## C6 Si5 Sn1 (space group C2)
HSE06@PBE results
calculated electronic band gap: 2.29 eV

## Ga2AlAs3 (space group P3m1)
DFT-PBE results
calculated electronic band gap: 0.52 eV

## Be2 Cd1 Hg1 S4 (space group P3m1)
DFT-PBE results
lowest zone-center optical phonon frequency (negative if imaginary): 33.31 cm⁻¹

## Ge2 O7 Sc1 V1 (space group Cmme)
PBE+U results
net magnetization: 0.00 Bohr magnetons per atom

## N3 Nb1 Zr2 (space group I4/mmm), +0.5% axial strain in the [001] direction
DFT-PBE results
cell volume per atom: 11.7 Å³/atom

## pyrite-type CdSe$_{2}$ (space group Pa$\bar{3}$), (001) plane strained biaxially by +1%
HSE06@PBE results
calculated min. direct gap: 1.568 eV

## trigonal selenium, (10$\bar{1}$0) plane strained biaxially by -0.8%
PBE+D3(BJ) results
c: 5.092 Å
mass per unit volume: 5.448 g cm⁻³
min. Se–1NN distance: 2.440 Å
longest center-to-vertex distance in the Se coordination polyhedron: 2.444 Å
out-of-plane strain normal to (10$\bar{1}$0): 1.067 %
observed: unstrained Se (P3121): density = 4.809 g/cm³ (299 K); unstrained Se (trigonal chain structure, P3121): a = 4.368, c = 4.958 Å (x-ray diffraction)

## Al1 As1 Bi1 Ga1 (space group I2$_{1}$2$_{1}$2$_{1}$), (001) plane strained biaxially by -2%
DFT-r2SCAN results
cell volume per atom: 26.4 Å³/atom